Relaxed structures from a DFT study of interstitial W in MoS2 (P63/mmc)

They can include metastable forms and reference structures, such as a clean host or a free molecule. Learned potentials proposed many of the starting structures, and made any amorphous part.

A periodic cell (Mo18S36W, charge +6, net moment 2 μB), relaxed in DD-RSH-CAM:
55
Lattice="9.5196 0 0 4.7598 8.2442 0 0 0 12.4361" pbc="T T T"
W 3.18 1.84 0.42
S 1.555 0.896 1.744
S 4.799 0.888 1.747
S 7.933 0.919 1.725
S 6.36 3.671 1.71
S 9.506 3.671 1.703
S 4.764 6.409 1.723
S 7.934 6.395 1.704
S 11.101 6.409 1.71
S 3.168 3.71 1.752
Mo 7.928 4.574 3.241
Mo 3.168 1.826 3.317
Mo 6.355 1.855 3.254
Mo 9.504 1.856 3.253
Mo 4.786 4.574 3.253
Mo 11.064 4.578 3.255
Mo 6.361 7.298 3.255
Mo 9.497 7.291 3.257
Mo 12.683 7.32 3.252
S 1.573 0.908 4.795
S 4.776 0.906 4.794
S 7.934 0.919 4.781
S 3.171 3.683 4.794
S 6.359 3.671 4.796
S 9.509 3.669 4.799
S 4.763 6.41 4.782
S 7.932 6.399 4.8
S 11.099 6.409 4.787
S 3.173 1.83 7.657
S 6.367 1.833 7.651
S 9.494 1.832 7.651
S 4.772 4.599 7.651
S 7.932 4.581 7.675
S 11.091 4.601 7.651
S 6.333 7.306 7.652
S 9.53 7.306 7.654
S 12.688 7.325 7.677
Mo 1.547 0.894 9.134
Mo 4.814 0.895 9.138
Mo 3.18 3.723 9.133
Mo 7.938 0.917 9.188
Mo 6.347 3.667 9.178
Mo 9.534 3.667 9.176
Mo 4.763 6.418 9.189
Mo 7.939 6.424 9.177
Mo 11.113 6.416 9.195
S 3.173 1.834 10.538
S 6.349 1.829 10.711
S 9.523 1.828 10.707
S 4.756 4.578 10.713
S 7.936 4.58 10.708
S 11.11 4.575 10.719
S 6.344 7.329 10.711
S 9.521 7.326 10.72
S 12.692 7.326 10.73

A periodic cell (Mo18S36W, charge +2, net moment 4 μB), relaxed in DD-RSH-CAM:
55
Lattice="9.5196 0 0 4.7598 8.2442 0 0 0 12.4361" pbc="T T T"
S 1.602 0.93 1.631
S 4.753 0.923 1.627
S 7.941 0.919 1.638
S 3.168 3.66 1.621
S 6.348 3.667 1.608
S 9.521 3.67 1.625
S 4.761 6.431 1.645
S 7.937 6.417 1.627
S 11.099 6.413 1.631
Mo 6.331 1.839 3.148
Mo 4.755 4.563 3.139
Mo 3.184 1.842 3.172
Mo 9.522 1.845 3.175
Mo 7.924 4.578 3.153
Mo 11.103 4.578 3.159
Mo 6.36 7.328 3.177
Mo 9.515 7.331 3.161
Mo 12.672 7.322 3.179
S 1.598 0.926 4.702
S 4.768 0.928 4.696
S 7.922 0.927 4.694
S 3.184 3.672 4.694
S 6.333 3.662 4.684
S 9.516 3.674 4.694
S 4.76 6.4 4.689
S 7.938 6.408 4.697
S 11.098 6.41 4.701
S 3.181 1.834 7.728
S 6.341 1.836 7.732
S 9.519 1.844 7.74
S 4.762 4.57 7.735
S 7.946 4.583 7.746
S 11.095 4.572 7.736
S 6.356 7.317 7.736
S 9.511 7.316 7.733
S 12.681 7.318 7.727
Mo 1.606 0.923 9.25
Mo 4.764 0.913 9.268
Mo 7.919 0.916 9.252
Mo 3.175 3.666 9.271
Mo 6.354 3.667 9.277
Mo 9.524 3.681 9.29
Mo 4.757 6.399 9.254
Mo 7.948 6.405 9.282
Mo 11.095 6.402 9.258
S 3.18 1.831 10.799
S 6.341 1.827 10.803
S 9.518 1.813 10.785
S 4.758 4.574 10.804
S 7.931 4.577 10.821
S 11.11 4.584 10.808
S 6.339 7.325 10.791
S 9.526 7.322 10.803
S 12.677 7.314 10.799
W 0 0 12.432

A periodic cell (Mo18S36W, net moment 4 μB), relaxed in DD-RSH-CAM:
55
Lattice="9.5196 0 0 4.7598 8.2442 0 0 0 12.4361" pbc="T T T"
W 3.19 1.845 0.441
S 1.482 0.86 1.624
S 4.843 0.902 1.656
S 7.924 0.929 1.7
S 3.202 3.735 1.663
S 6.347 3.665 1.689
S 9.525 3.667 1.682
S 4.761 6.397 1.695
S 7.937 6.412 1.679
S 11.107 6.408 1.68
Mo 3.154 1.818 3.248
Mo 9.504 1.841 3.233
Mo 6.353 1.855 3.247
Mo 4.785 4.574 3.246
Mo 7.931 4.577 3.209
Mo 11.084 4.584 3.234
Mo 6.344 7.305 3.227
Mo 9.515 7.303 3.228
Mo 12.684 7.32 3.209
S 4.751 0.91 4.75
S 1.579 0.908 4.752
S 7.932 0.904 4.759
S 3.168 3.658 4.751
S 6.369 3.676 4.772
S 9.508 3.667 4.757
S 4.752 6.419 4.758
S 7.929 6.404 4.751
S 11.108 6.414 4.752
S 3.176 1.833 7.654
S 6.373 1.847 7.678
S 9.486 1.847 7.672
S 4.785 4.594 7.681
S 7.938 4.584 7.71
S 11.088 4.597 7.681
S 6.339 7.293 7.67
S 9.528 7.301 7.678
S 12.693 7.328 7.708
Mo 1.552 0.896 9.153
Mo 4.796 0.9 9.172
Mo 7.935 0.926 9.232
Mo 3.178 3.701 9.176
Mo 6.351 3.668 9.233
Mo 9.531 3.665 9.232
Mo 4.769 6.412 9.232
Mo 7.938 6.425 9.23
Mo 11.106 6.413 9.233
S 3.151 1.811 10.608
S 9.539 1.817 10.749
S 6.344 7.352 10.749
S 6.33 1.825 10.755
S 4.747 4.571 10.756
S 7.938 4.585 10.766
S 11.123 4.573 10.759
S 9.523 7.346 10.757
S 12.695 7.329 10.769

A periodic cell (Mo18S36W, charge -1, net moment 3 μB), relaxed in DD-RSH-CAM with forces of up to 0.16 eV/Å left:
55
Lattice="9.5196 0 0 4.7598 8.2442 0 0 0 12.4361" pbc="T T T"
W 3.181 1.842 0.437
S 1.513 0.877 1.649
S 4.821 0.894 1.66
S 7.928 0.926 1.684
S 3.181 3.722 1.662
S 6.346 3.665 1.684
S 9.527 3.666 1.685
S 4.76 6.403 1.68
S 7.936 6.413 1.682
S 11.111 6.411 1.672
Mo 6.354 1.839 3.232
Mo 9.497 1.832 3.229
Mo 4.769 4.583 3.231
Mo 7.932 4.576 3.208
Mo 11.094 4.593 3.229
Mo 6.335 7.303 3.226
Mo 9.525 7.305 3.225
Mo 12.687 7.324 3.202
Mo 3.164 1.82 3.28
S 7.93 6.404 4.746
S 1.571 0.905 4.757
S 4.765 0.906 4.757
S 7.928 0.903 4.757
S 3.17 3.669 4.757
S 6.364 3.674 4.757
S 9.508 3.666 4.751
S 4.748 6.416 4.756
S 11.117 6.419 4.753
S 3.174 1.834 7.65
S 9.49 1.846 7.678
S 6.379 1.851 7.677
S 4.794 4.595 7.681
S 7.938 4.582 7.712
S 11.077 4.596 7.68
S 6.341 7.296 7.675
S 9.523 7.294 7.675
S 12.693 7.328 7.711
Mo 1.562 0.901 9.16
Mo 4.794 0.898 9.158
Mo 7.935 0.926 9.235
Mo 3.176 3.703 9.162
Mo 6.354 3.667 9.235
Mo 9.528 3.664 9.236
Mo 4.769 6.412 9.235
Mo 7.935 6.423 9.233
Mo 11.102 6.411 9.231
S 3.167 1.823 10.651
S 6.319 1.818 10.754
S 9.545 1.815 10.756
S 4.738 4.565 10.754
S 7.937 4.584 10.769
S 11.13 4.568 10.755
S 12.691 7.328 10.769
S 6.345 7.357 10.755
S 9.52 7.355 10.753
